SrSeS (space group #67), SL with (m, n) = (2, 2) | DFT (r2SCAN) | average nearest-neighbor distance for selenium atoms: 2.428 Å
AIS (space group #115) | DFT (PBEsol) | average volume per atom: 23.8 Å³/atom; vs observed: AgInS2 (R-3m): volume = 19.76 Å³/atom (diffraction)